DFT results

With AM05, we obtain for orthorhombic Hf₅Pb intermetallic (Cmmm) (lattice fixed to that of Nb₅Pb) a theoretical band gap of 0.00 eV.
Calculations on Nb2Ru5Co (Pmmm) with PBEsol yield a formation enthalpy of -0.14 eV/atom.
With r2SCAN, we obtain for hexagonal NbAu₂ intermetallic (P6/mmm) a unit-cell edge length a of 4.661 Å, a lattice parameter c of 2.748 Å, a density ρ of 15.64 g/cc, an average distance from each atom to its closest neighbor of 2.710 Å, a d_min(Nb–first shell) of 2.748 Å and a longest Nb bond length in the first coordination shell of 3.022 Å. In the lab, NbAu2 (P6/mmm) shows a = 4.61, c = 2.72 Å (diffraction).
With PBEsol, we obtain for K2Fe2AlGaH12 (C2) a volume of 10.3 Å³/atom.
Calculations on trigonal CoNi₂Sn₃ intermetallic (P3̄m1) with PET-OMat-S (machine-learned potential) yield a lowest zone-center optical phonon frequency (negative if imaginary) of -34.33 1/cm.
Calculations on BaSe (P63/mmc) with TM yield a theoretical band gap of 1.61 eV. Experimentally, BaSe (Fm-3m) has a band gap of 3.7 eV.
Calculations on trigonal MgSnF₆ (magnesium tin fluoride) (P3̄1c) with HSE06 yield an onset of the high-absorption region (α ≥ 10/μm) of 8.131 eV, a reflectivity at 589 nm of 2.635 %, a refractive index at 589 nm of 1.387, an optical extinction coefficient at a wavelength of 589 nm of 0.000, a refractive index at 193 nm of 1.476 and an optical extinction coefficient at a wavelength of 193 nm of 0.000.
Calculations on tetragonal PtAgNi₈La₄Sb₆ (I4̄2m) with r2SCAN yield a DOS near E_F (about ±0.4 eV) of 0.597 states/eV per atom.
Calculations on trigonal RaSr₂Hg₆As₆ (radium strontium mercury arsenide) (P3̄1m) with HSE06 (remark: doubtful) yield a DOS near E_F (about ±0.4 eV) of 0.073 states/eV per atom.
Calculations on cubic Am₄AsP₃ (Pm3̄m) with HSE06 yield a magnetization M of 3.00 μ_B/atom.
Calculations on hexagonal TaCu₅ intermetallic (P6̄2m) with TPSS yield a DOS near E_F (about ±0.2 eV) of 0.443 states/eV per atom.
Calculations on cubic Y₂AuCd intermetallic (Fm3̄m) with HSE06 (remark: doubtful: it includes the strain energy of another functional's geometry) yield a formation enthalpy of -0.62 eV/atom.
With rVV10, we obtain for Ga2Sc2Se3Te3 (P2/m) a volume of 27.4 Å³/atom.
Calculations on Ag7Al (Fmmm) (+4.5% shear strain between [010] and [100]) with r2SCAN+SOC yield a DOS near E_F (about ±0.2 eV) of 0.272 states/eV per atom, a strain energy of 5.498 meV/atom and a shear stress component of 2.334 GPa.
Calculations on Re3Se2Te4 (P-6m2) with PBEsol yield a theoretical band gap of 0.00 eV.
Calculations on rhombohedral Ba₂TlNbO₆ (barium thallium niobium oxide) (R3̄) (uniaxially strained by +0.8% along [0001]) with HSE06 yield a theoretical band gap of 3.69 eV.
With HSE06, we obtain for α-Na₂CO₃ ((0001)-plane biaxial strain: -0.5%) a unit-cell edge length a of 5.192 Å, a lattice parameter c of 6.314 Å, a density ρ of 2.388 g/cc, an average distance from each atom to its closest neighbor of 1.676 Å, a d_min(Na–first shell) of 2.333 Å and a longest Na bond length in the first coordination shell of 2.605 Å. As measured, unstrained Na2CO3 (C2/m) has a density of 2.53 g/cm³ (printed as specific gravity). As measured, unstrained Na2CO3 (α, Na2SO4(I) type, P63/mmc) has a = 5.22, c = 6.75 Å (high-temperature hexagonal phase).
Calculations on orthorhombic FeCoPtMn₅ intermetallic (Pmm2) with PET-OMat-S (machine-learned potential) yield a bulk modulus B of 79 GPa.
Calculations on rhombohedral CaTiCl₆ (calcium titanium chloride) (R3̄) with HSE06 yield a bulk modulus B of 17 GPa.
Calculations on Cs2SeCl2Br4 (I4/mmm) with r2SCAN yield a formation enthalpy of -1.26 eV/atom.
Calculations on tetragonal Y₂Pt₄ZnIn₃ intermetallic (P4̄m2) with SevenNet-0 (machine-learned potential) (remark: without LO-TO splitting) yield a highest optical phonon frequency at Γ of 217 1/cm.
Calculations on tetragonal Pb₂ZrO₄ (lead zirconium oxide) (I4/mmm) with PBEsol yield a volume of 15.5 Å³/atom.
Calculations on tetragonal AgCuB₂Se₄ (I4̄) ((001)-plane biaxial strain: +1%) with HSE06 yield a theoretical band gap of 2.62 eV.
With DD-r2SCANH, we obtain for monoclinic C₄H₉NO₄Se (Pc) ((001)-plane biaxial strain: -0.8%) a theoretical band gap of 7.28 eV.